Simulation summary

r²SCAN-L gives Ti<sub>2</sub>Si<sub>3</sub>C<sub>5</sub> [No. 156] (remark: doubtful) an electron effective mass m* of 1.73 m₀.
DFT-PBEsol gives In4NP2Sb [P3m1] a compression modulus of 64 GPa.
DFT-r2SCAN gives LaZn<sub>3</sub>Si [No. 99] a density of states N(E) averaged over approximately E<sub>F</sub> ± 0.2 eV of 0.307 states/eV per atom, an unscreened plasma energy averaged over polarisation directions of 4.248 eV, an ω<sub>p</sub> (basal plane) of 4.227 eV, a c-axis unscreened plasma energy of 4.292 eV, a (ρλ)_avg over directions of 18.93 10⁻¹⁶ Ω m² and a ρ<sub>0λ</sub> within the basal plane of 18.60 10⁻¹⁶ Ω m².
AM05 predicts that MgCd<sub>4</sub>Se<sub>3</sub>Te<sub>2</sub> [No. 160] has a formation energy from the elements of -0.58 eV/atom.
DFT-PBEsol predicts that Lu3GeSe2 [Immm] has a lowest zone-centre optic mode frequency (negative when imaginary) of 69.52 cm-1.
DD-RSH-CAM predicts that K<sub>2</sub>PCl<sub>5</sub> [No. 107] has a calculated minimum vertical band gap of 5.742 eV.
DFT-r2SCAN predicts that CdPbO<sub>3</sub> [No. 148] has a formation energy from the elements of -1.13 eV/atom.
DFT-PBEsol predicts that LiSb<sub>3</sub>O<sub>4</sub>Br<sub>2</sub> [No. 38] (remark: without LO-TO splitting) has a maximum zone-center phonon frequency (no LO-TO splitting) of 537 cm-1.
PBEsol+DMFT gives HfMoS<sub>4</sub> [No. 160] a largest screened d-shell local moment in the paramagnetic phase of 0.000 μ_B, a maximum equal-time d-shell moment of 1.757 μ_B and an effective mass enhancement of 1.018.
DFT-r2SCAN predicts that ScAg<sub>3</sub>As<sub>2</sub>O<sub>8</sub> [No. 12] (+3% uniaxial strain along [010], other dimensions held) (remark: without LO-TO splitting) has a maximum zone-center phonon frequency (no LO-TO splitting) of 841 cm-1.
DFT-PBEsol predicts that CsCuSe [No. 63] (+2.4% uniaxial strain along [100], other dimensions held) has a lowest zone-centre optic mode frequency (negative when imaginary) of 21.54 cm-1, a direction-averaged optical dielectric constant of 4.512 and an orientationally averaged refractive index in the long-wavelength limit of 2.124.
DFT-PBEsol gives HfNb<sub>2</sub>V<sub>3</sub>N<sub>6</sub> [No. 149] a speed of sound (shear waves, polycrystal) of 4.795 km/s and a Debye temperature from elastic constants of 739.8 K.
DFT-PBEsol predicts that PdPt<sub>7</sub>Ge<sub>2</sub> [No. 8] has a formation energy from the elements of -0.23 eV/atom.
revPBE0 gives Ag<sub>2</sub>CuAsS<sub>4</sub> [No. 82] a calculated minimum vertical band gap of 2.343 eV.
DFT-PBEsol gives Hf<sub>2</sub>Au<sub>3</sub>Li [No. 99] a V/N of 17.6 A^3/atom.
vdW-DF3-opt1 gives MoAl [No. 227] a V/N of 14.8 A^3/atom.
DFT-r2SCAN predicts that TaRu<sub>5</sub> [No. 65] has a density of states N(E) averaged over approximately E<sub>F</sub> ± 0.2 eV of 0.940 states/eV per atom.
DFT-PBEsol predicts that In<sub>3</sub>AlNAs<sub>3</sub> [No. 8] has a formation energy from the elements of -0.15 eV/atom.
HSEsol predicts that Pt<sub>5</sub>ZnSe [No. 123] has a V/N of 15.4 A^3/atom.
DFT-r2SCAN predicts that In3GaAs3Sb [R3m] (remark: without LO-TO splitting) has a maximum zone-center phonon frequency (no LO-TO splitting) of 248 cm-1.
DFT-HSE06 gives D022 VNi<sub>3</sub> (-0.8% uniaxial strain along [001]) a V/N of 10.7 A^3/atom. Experiment gives unstrained VNi3 (I4/mmm) a volume of 11.31 Å³/atom (diffraction).
SG4 predicts that CsKTe [P42/mmc] has an elastic stiffness c13 of 7.76 GPa, an elastic stiffness c33 of 19.16 GPa, an elastic stiffness c44 of 3.16 GPa, a Poisson's ratio (Voigt–Reuss–Hill average) of 0.338, a longitudinal wave speed c<sub>L</sub> in a polycrystal of 2.344 km/s and a speed of sound (shear waves, polycrystal) of 1.158 km/s.
PBEsol+SOC predicts that antiperovskite Co<sub>3</sub>InN has a net magnetic moment μ of 0.53 Bohr magnetons per atom.
DFT-r2SCAN predicts that NbWSi2C4 [P3m1] has a lowest zone-centre optic mode frequency (negative when imaginary) of 87.81 cm-1.